First-principles data

Q: What does PBEsol give for Al2GaAs3 (space group Imm2, no. 44) (external pressure of 3 GPa)?
A: The computed band gap is 1.27 eV.

Q: What does PBE+D3(BJ) give for Janus SnSSe (space group P3m1) (-1.5% biaxial strain in the (0001) plane)?
A: The computed band gap is 0.70 eV.
In experiments on SnSSe (alloy, P-3m1), the band gap is 1.59 eV (nanostructure, diffuse reflectance).

Task: estimate the PBE result for Ga2InP3 (space group P3m1, no. 156) (external pressure of 1.5 GPa).
Answer: computed band gap 0.91 eV

Q: What does RPBE give for IrAl5 (space group R-3c) (+0.8% biaxial strain in the (0001) plane)?
A: The computed band gap is 0.00 eV.